ZnF2 (zinc fluoride) (Fm-3m) by DFT (PBE) -> ρ 5.231 g/cm^3, mean nearest-neighbour distance 2.201 Å, lattice constant a 5.082 Å, mean Zn-site bond distance (CN = 8) 2.201 Å [experimental value: ZnF2 (tetragonal, P42/mnm): density 4.9 g/cm³]
Ti5C2N3 (I4/mmm) by DFT (PBEsol) -> ρ 5.315 g/cm^3, mean nearest-neighbour distance 2.101 Å, lattice constant a 3.000 Å, c 21.20 Å, mean Ti-site bond distance (CN = 6) 2.121 Å
WAl (Cmmm) by DFT (PBEsol) -> ρ 11.61 g/cm^3, mean nearest-neighbour distance 2.684 Å, lattice constant a 3.237 Å, length of lattice vector b 4.350 Å, c 4.283 Å, mean Al-site bond distance (CN = 8) 2.698 Å
Rb2P3 (Fmmm) by DFT (PBE) -> ρ 2.645 g/cm^3, mean nearest-neighbour distance 2.722 Å, lattice constant a 9.091 Å, length of lattice vector b 9.792 Å, c 14.88 Å, mean P-site bond distance (CN = 2) 2.176 Å [experimental value: a = 9.01, b = 9.641, c = 14.629 Å (diffraction, on the paper's own axes)]
ordered PtS0.5Se1.5 (Pm) by PBE+D3(BJ) -> ρ 9.513 g/cm^3, mean nearest-neighbour distance 2.465 Å
ordered W0.25Mo0.75S3 (Pm) by rVV10 -> ρ 3.571 g/cm^3, mean nearest-neighbour distance 2.213 Å, lattice constant a 6.041 Å, length of lattice vector b 4.472 Å, c 14.74 Å, β (conventional cell) 90.11 degrees
SiZr3O8 (Pmmm) by DFT (r2SCAN) -> ρ 5.801 g/cm^3, mean nearest-neighbour distance 2.047 Å, lattice constant a 3.647 Å, length of lattice vector b 4.967 Å, c 6.791 Å, mean Si-site bond distance (CN = 8) 2.036 Å
Mg2CaBa3B3O9F3 (R3) by DFT (PBE) -> ρ 4.007 g/cm^3, mean nearest-neighbour distance 1.774 Å, lattice constant a 9.129 Å, c 12.65 Å, mean Ca-site bond distance (CN = 3) 2.229 Å
Zr2Ca3S4Te3 (I4mm) by DFT (PBE) -> ρ 3.808 g/cm^3, mean nearest-neighbour distance 2.654 Å, lattice constant a 4.935 Å, c 29.13 Å, average distance from the Ca site to its first coordination shell 3.387 Å
Ba2CaIrO6 (Fm-3m), +0.8% uniaxial strain along [001] by DFT (PBE) (remark: not the ground state) -> ρ 6.610 g/cm^3, mean nearest-neighbour distance 2.189 Å, shortest bond length from Ca to its first coordination sphere 2.271 Å, distance from Ca to its farthest first-shell neighbor 2.301 Å, mean lateral strain ε_lat -0.172 %
AuAgKCsCl6 (F-43m) by DFT (r2SCAN) -> ρ 4.297 g/cm^3, mean nearest-neighbour distance 2.749 Å, lattice constant a 10.21 Å, mean Au-site bond distance (CN = 6) 2.527 Å
Hf4TiC5 (R-3m) by DFT (PBEsol) -> ρ 11.56 g/cm^3, mean nearest-neighbour distance 2.269 Å, lattice constant a 3.224 Å, c 39.34 Å, mean Ti-site bond distance (CN = 6) 2.219 Å